Calculated properties

Sr4Ti3O10 (I4/mmm), temperature: 300
functional: PBEsol
κ_lat,c (300 K, BTE, PBEsol): 4.18 W/(m K)

Pb2SeS (R-3m), temperature: 300
functional: PBEsol
κ_lat,c (300 K, BTE, PBEsol): 1.69 W/(m K)

post-perovskite CaPtO3, temperature: 300
functional: PBEsol
κ_lat,c (300 K, BTE, PBEsol): 20.08 W/(m K)

schafarzikite-type MgSb2O4, temperature: 300
functional: PBEsol
κ_lat,c (300 K, BTE, PBEsol): 3.07 W/(m K)

MgHgTe2 (I-42d, no. 122), temperature: 300
functional: PBEsol
κ_lat,c (300 K, BTE, PBEsol): 0.92 W/(m K)

chalcopyrite AgInS2 (I-42d), temperature: 300
functional: PBEsol
κ_lat,c (300 K, BTE, PBEsol): 1.52 W/(m K)

zinc-blende boron monophosphide, temperature: 300
functional: PBEsol
κ_lat,c (300 K, BTE, PBEsol): 502.27 W/(m K)
experiment: thermal conductivity 540 W/(m K)

Mg30ZnSnO32 (P4/mmm, no. 123), temperature: 300
functional: PBEsol
κ_lat,c (300 K, BTE, PBEsol): 11.48 W/(m K)

chalcopyrite zinc tin diphosphide (I-42d, no. 122), temperature: 300
functional: PBEsol
κ_lat,c (300 K, BTE, PBEsol): 39.93 W/(m K)
experiment: thermal conductivity 4.2 W/(m K) (polycrystal, 300 K, flash thermal diffusivity)

MgGa2SiN4 (I-42m, no. 121), temperature: 300
functional: PBEsol
κ_lat,c (300 K, BTE, PBEsol): 73.60 W/(m K)

hexagonal barium aluminum oxide (P63, no. 173), temperature: 300
functional: PBEsol
κ_lat,c (300 K, BTE, PBEsol): 2.04 W/(m K)

Cd2AsI (Pna21, no. 33), temperature: 300
functional: PBEsol
κ_lat,c (300 K, BTE, PBEsol): 0.52 W/(m K)